{"compound": "Co3In2Ge2", "space_group": "Immm", "method": "PBEsol", "cell volume per atom [Å³ per atom]": 14.8}
{"compound": "LiBaScAs2", "space_group": "I-4m2", "method": "LDA", "cell volume per atom [Å³ per atom]": 23.7}
{"compound": "PdNiGe", "space_group": "P4/nmm", "system": "+1% uniaxial strain along [001]", "method": "rMS-RPBEl", "cell volume per atom [Å³ per atom]": 13.4}
{"compound": "ZrAuSn2", "space_group": "P4/mmm", "method": "HSE06", "cell volume per atom [Å³ per atom]": 21.1}
{"compound": "BaIn4Bi2", "space_group": "C2/m", "method": "WC", "cell volume per atom [Å³ per atom]": 30.5}
{"compound": "ordered Mg0.8Zn0.2S0.4Se0.6", "space_group": "Imm2", "system": "(001) plane strained biaxially by +0.75%", "method": "r2SCAN+D4", "cell volume per atom [Å³ per atom]": 23.9}
{"compound": "ordered In0.75Ga0.25As", "space_group": "P-4m2", "system": "(110) plane strained biaxially by +1.5%", "method": "r²SCAN", "cell volume per atom [Å³ per atom]": 27.4}
{"compound": "BaCdCu2Hg", "space_group": "F222", "method": "BEEF-vdW", "cell volume per atom [Å³ per atom]": 25.1}
{"compound": "Sr2ScNbO6", "space_group": "Fm-3m", "method": "optB88-vdW", "cell volume per atom [Å³ per atom]": 13.5}
{"compound": "RaS2", "space_group": "C2/c", "method": "AM05", "cell volume per atom [Å³ per atom]": 31.2}
{"compound": "magnesium orthovanadate", "space_group": "Cmce", "method": "PBEsol", "cell volume per atom [Å³ per atom]": 11.0}
{"compound": "CuSnS3", "space_group": "R-3", "system": "-2.25% uniaxial strain along [0001]", "method": "HSE06+D3(BJ)", "cell volume per atom [Å³ per atom]": 19.4}
{"compound": "orthorhombic silicon disulfide", "space_group": "Ibam", "system": "-0.75% [010] uniaxial strain", "method": "SevenNet-l3i5+D3(BJ) (machine-learned potential)", "cell volume per atom [Å³ per atom]": 23.2, "lab value": "unstrained SiS2 (Ibam): volume 24.65 Å³/atom (diffraction)"}
{"compound": "HfZr2Ru3Fe3Si3", "space_group": "Imm2", "method": "HISS", "cell volume per atom [Å³ per atom]": 13.6}
{"compound": "GaAl3As2PSb", "space_group": "Pm", "method": "LAK", "cell volume per atom [Å³ per atom]": 24.6}
{"compound": "ScTiAg2", "space_group": "Pmma", "method": "PBEsol", "cell volume per atom [Å³ per atom]": 18.0}
{"compound": "PbSnSSe", "space_group": "R3m", "system": "(0001) plane strained biaxially by +1.6%", "method": "r²SCAN", "cell volume per atom [Å³ per atom]": 27.4}
{"compound": "Mg2TiGeO6", "space_group": "R3", "method": "rigid-ion Morse (force field)", "cell volume per atom [Å³ per atom]": 10.2}
{"compound": "silicon monosulfide", "space_group": "Cmc21", "system": "(010) plane strained biaxially by +2%", "method": "HSE06+D3(BJ)", "cell volume per atom [Å³ per atom]": 21.8}
{"compound": "CrFeCoPb", "space_group": "F-43m", "method": "PET-OMat-S (machine-learned potential)", "cell volume per atom [Å³ per atom]": 14.3}
{"compound": "ScAg4Al", "space_group": "F-43m", "method": "SevenNet-0 (machine-learned potential)", "cell volume per atom [Å³ per atom]": 19.2}
{"compound": "bismuth disulfide", "space_group": "P21", "method": "rVV10", "cell volume per atom [Å³ per atom]": 25.0}
{"compound": "Ti6AlIn2N3", "space_group": "C2/m", "method": "HSE06", "cell volume per atom [Å³ per atom]": 13.8}
{"compound": "ZnTe", "space_group": "F-43m", "method": "PBEsol", "cell volume per atom [Å³ per atom]": 27.9, "lab value": "volume 28.22 Å³/atom (diffraction)"}